crystal & space group & case & theory & remark & result & measured \\
\hline
ordered Ca$_{0.5}$Sr$_{2.5}$As$_{2}$ & P-3m1 & - & GGA-PBEsol & without LO-TO splitting & ω$_{max}$(Γ) 165 cm⁻¹ & - \\
chalcopyrite ZnSiSb$_{2}$ & - & - & HISS & - & computed bandgap energy 1.4 eV & - \\
Fr2LiTl3Cl6 & Amm2 & - & GGA-PBEsol & - & E$_{form}$ -1.3 eV/atom & - \\
LaLuAg$_{2}$Cu$_{2}$Zn$_{6}$ & Imm2 & biaxial ε$_{∥}$ = +0.8%, (010) plane & GGA-PBEsol & - & frequency of the lowest Γ-point optical mode (negative values denote imaginary frequencies) 52.65 cm⁻¹ & - \\
BaSrCrTaO6 & F-43m & - & HSE & not the ground state & largest on-site spin moment 2.582 Bohr magnetons & - \\
NbPt$_{2}$ & Immm & +3% axial strain along [010] at fixed cross-section & r²SCAN & - & average distance from each atom to its closest neighbor 2.807 Å; shortest Nb–neighbor distance in the first coordination shell 2.807 Å; first-shell Nb bond distance (max.) 2.854 Å & - \\
V$_{5}$Al & P4/mmm & - & r²SCAN & without LO-TO splitting & ω$_{max}$(Γ) 344 cm⁻¹ & - \\
Rb$_{2}$BaSn$_{2}$Te$_{4}$ & C2/m & lattice parameters set to Cs$_{2}$BaSn$_{2}$Te$_{4}$ values & DD-RSH-CAM & - & computed bandgap energy 1.3 eV & - \\
WNb & Fd-3m & lattice parameters set to TaNb values & HSE12s & - & DOS within ~0.2 eV of E$_{F}$ 0.782 states/eV per atom; average Fermi velocity 6.214 10⁵ m/s & - \\
Hg3ZnSe4 & R3m & +2% biaxial strain in the (11-20) plane & GGA-PBEsol & - & strain energy per atom 5.486 meV per atom; average of the two in-plane principal stresses (tension taken as positive) 1.633 GPa & - \\
BN & F-43m & - & GGA-PBEsol & without LO-TO splitting & ω$_{max}$(Γ) 1051 cm⁻¹ & highest zone-centre phonon 1055 cm⁻¹ (zinc blende, UV Raman) \\
Ruddlesden–Popper Cs$_{2}$CdCl$_{4}$ & - & - & optB88-vdW & - & mean atomic volume 33 Å³/atom & volume 33.36 Å³/atom (diffraction) \\